Computed values

Formula, Space group, Case, Method, Volume [Å³ per atom], experiment
high-temperature hexagonal barium aluminate, -, "biaxial ε∥ = -1.2%, (0001) plane", PBEsol, 14.6, unstrained BaAl2O4 (P6322): volume 14.82 Å³/atom (diffraction)
tetragonal ZrPt6Ag intermetallic, P4/mmm, -, EAM (force field), 16.1, -
LaAgSeSO8, P3m1, -, SevenNet-l3i5 (machine-learned potential), 16.5, -
tetragonal Mg3NbIr4 intermetallic, I4/mmm, -, PBEsol, 14.9, -
tetragonal Ta4Pd intermetallic, I4/m, under 2.5 GPa, EAM (force field), 17.6, -
Rh2ZnNiBi8, I4/mmm, -, PET-OMat-S (machine-learned potential), 26.2, -
trigonal GaBP2, P3m1, "biaxial ε∥ = -1.6%, (11-20) plane", PBEsol, 15.3, -
hexagonal ZrCu2Sn intermetallic, P63/mmc, "biaxial ε∥ = -1.2%, (0001) plane", PET-OMat-S (machine-learned potential), 16.9, -
rhombohedral zirconium tungsten titanium carbide (Zr2WTi2C5), R-3m, under 16 GPa, CHGNet 0.3.0 (machine-learned potential), 10.7, -
elpasolite YNaCs2Br6, Fm-3m, -, BLYP, 38.7, volume 36.12 Å³/atom (diffraction)
MgRh4ZnGa2, P4/mmm, P4/mmm order with 100% unlike pairs, PBEsol, 13.5, -
tetragonal Fe2Pr2O3Se2, I4/mmm, "biaxial ε∥ = +1.5%, (001) plane", PBEsol, 15.6, -
monoclinic beryllium arsenide (BeAs2), C2/c, under 12 GPa, r2SCAN, 16.8, -
triclinic Zn2Be2HgSTe4, P1, -, SevenNet-0 (machine-learned potential), 25.7, -
orthorhombic VLiPO5, Aem2, -, PBEsol, 10.9, -
trigonal sodium indium hafnium fluoride (NaInHfF6), P312, "biaxial ε∥ = +1%, (10-10) plane", BLYP, 20.1, -